First-principles data

When MgTlSb in Pnma, No. 62 is calculated with r²SCAN+rVV10, the volume is 28.2 Å³/atom.
When Mg$_{2}$IrSi$_{2}$ in C2/m, No. 12 is calculated with r2SCAN, the volume is 16.8 Å³/atom.
When AuZn$_{15}$ in P$\bar{6}$m2, No. 187 is calculated with r2SCAN, the volume is 14.3 Å³/atom.
When SrCd$_{2}$CoF$_{8}$ in P2/m, No. 10 is calculated with r²SCAN+U, the volume is 13.1 Å³/atom.
When C$_{11}$H$_{8}$BrN$_{3}$O in P$\bar{1}$, No. 2 is calculated with r²SCAN+rVV10, the volume is 10.3 Å³/atom. As measured, C11H8BrN3O (P-1) has a volume of 10.80 Å³/atom (173 K, diffraction).
When Rb₂PaTaO₆ in P4mm is calculated with r2SCAN, the volume is 15.2 Å³/atom.
When LiNiPaO4 in Imma is calculated with r²SCAN+U, the volume is 12.7 Å³/atom.
When CsRb$_{2}$PaS$_{4}$ in C2/m, No. 12 is calculated with r²SCAN+rVV10, the volume is 31.3 Å³/atom.
We ran r2SCAN on Sr$_{2}$Ir$_{4}$AlSi$_{3}$ in P$\bar{4}$m2, No. 115 and found that its volume is 17.8 Å³/atom.
We ran r2SCAN on CsH$_{4}$F$_{5}$ in I4$_{1}$/a, No. 88 and found that its volume is 15.5 Å³/atom.
When antiperovskite MgCo$_{3}$C is calculated with r2SCAN, the volume is 10.7 Å³/atom.
When Sr$_{4}$BiO(PO$_{4}$)$_{3}$ in P2$_{1}$/m, No. 11 is calculated with r2SCAN, the volume is 14.2 Å³/atom.
When SrTaRh$_{2}$ in P4/mmm, No. 123 is calculated with r2SCAN, the volume is 19.5 Å³/atom.
When Li$_{4}$Y$_{3}$SbS$_{8}$ in R$\bar{3}$m, No. 166 is calculated with r2SCAN, the volume is 20.5 Å³/atom.
We ran r2SCAN on YHf$_{3}$Ru$_{4}$ in R$\bar{3}$m, No. 166 and found that its volume is 17.5 Å³/atom.
When Sc$_{2}$MgPt$_{2}$ in P4/mbm, No. 127 is calculated with r2SCAN, the volume is 19.0 Å³/atom.
We ran r2SCAN on Au$_{4}$InSnSb$_{2}$ in I4/mmm, No. 139 and found that its volume is 23.1 Å³/atom.
We ran r2SCAN on LaCoC2 in Cc and found that its volume is 13.5 Å³/atom.
When CsRb2Ge2Cl7 in C2/m is calculated with r²SCAN+rVV10, the volume is 30.9 Å³/atom.
When Zr$_{6}$CrTe$_{2}$ in P$\bar{6}$2m, No. 189 is calculated with r2SCAN, the volume is 21.8 Å³/atom.
When Hf$_{6}$CrSn$_{2}$ in P$\bar{6}$2m, No. 189 is calculated with r2SCAN, the volume is 21.2 Å³/atom.
We ran r2SCAN on aluminogermanate sodalite Na$_{4}$Al$_{3}$Ge$_{3}$O$_{12}$Cl and found that its volume is 16.0 Å³/atom. Experiment gives Na4Al3Ge3O12Cl (P-43n) a volume of 16.08 Å³/atom (diffraction).
When YNiRhSn in F-43m is calculated with r2SCAN, the volume is 17.5 Å³/atom.
We ran r2SCAN on VMnCoAl in P4mm, No. 99 and found that its volume is 11.8 Å³/atom.